Simulation summary

According to r2SCAN meta-GGA, sodium tetrafluoroaurate in I4<sub>1</sub>/a has a volume of 14.2 Å³/atom. As measured, NaAuF4 (I4/mcm) has a volume of 13.90 Å³/atom (diffraction).
According to r2SCAN meta-GGA, Pb<sub>3</sub>AsSe<sub>2</sub> in P-3m1 has a volume of 28.3 Å³/atom.
According to r2SCAN meta-GGA, SrPt2Al2 in P4/nmm has a volume of 19.8 Å³/atom.
According to r2SCAN+rVV10, Li<sub>3</sub>Ga<sub>2</sub> in R-3m has a volume of 14.8 Å³/atom. In the lab, Li3Ga2 (R-3m) shows a volume of 15.30 Å³/atom (diffraction).
At the r2SCAN meta-GGA level, ordered K<sub>2</sub>Hf<sub>0.5</sub>Ti<sub>0.5</sub>O<sub>3</sub> in Cm shows a volume of 16.8 Å³/atom.
According to r2SCAN meta-GGA, LiSnN in R-3m has a volume of 14.9 Å³/atom.
At the DFT (PBE) level, AgZnPS4 in I-4 shows a volume of 22.9 Å³/atom. As measured, AgZnPS4 (Pna21) has a volume of 20.59 Å³/atom (diffraction).
At the r2SCAN+rVV10 level, Bi<sub>2</sub>TeO<sub>4</sub>Br<sub>2</sub> in I4/mmm shows a volume of 18.1 Å³/atom.